DFT results

DFT-LDA run on ordered Hf0.75Zr0.25Se2 (No. 12), atomically thin sheet, 1 layer thick finished: ionization energy = 5.8 eV
PBEsol+D3 run on NaCl-type LiI (110) surface, slab thickness = 17.0 Å finished: CBM depth below vacuum = 1.7 eV [lab value: LiI (Fm-3m): electron affinity = 1.4 eV]
rev-vdW-DF2 run on GeSe2 (No. 164), atomically thin sheet, layer count 4 finished: mean NN distance = 2.587 Å, vertical height h between the lowest and highest atoms = 21.35 Å, average interlayer distance d = 6.099 Å
PW91 run on ordered BiSbSe0.5S0.5Te2, atomically thin sheet finished: calculated E_gap = 0.9 eV
DFT-LDA run on ordered BiSbSe0.5Te2.5 (No. 1) finished: lattice parameter along the a axis = 4.242 Å, b = 7.357 Å, c = 10.15 Å, theoretical density = 7.442 g/cm3, mean NN distance = 2.954 Å, mean separation ⟨d⟩ between selenium and its 3 closest neighbors = 2.827 Å
GGA-PBEsol run on Ta2NbGe6 (001) surface (No. 21), slab thickness = 20.3 Å finished: calculated E_gap = 0.0 eV
GGA-PBEsol run on zinc-blende Si0.5Ge0.5 (No. 216) finished: lattice parameter along the a axis = 5.537 Å, theoretical density = 3.941 g/cm3, mean NN distance = 2.397 Å, mean separation ⟨d⟩ between germanium and its 4 closest neighbors = 2.397 Å
r²SCAN+D3(BJ)-ATM run on CsCd4P3 (11-20) surface (No. 166), slab thickness = 6.5 Å finished: ionization energy = 4.2 eV
DFT-LDA run on ZnO finished: volume = 11 Å^3/atom [lab value: volume = 11.90 Å³/atom (298 K, diffraction)]
GGA-PBEsol run on CoNi2Si6 (Immm), (001) surface, 17.0 Å film finished: WF = 4.8 eV
SevenNet-l3i5 (machine-learned potential) run on PtNiSi (F-43m) finished: volume = 14 Å^3/atom
r²SCAN run on NaCdSb (010) surface (No. 62), slab thickness = 4.7 Å finished: CBM depth below vacuum = 3.0 eV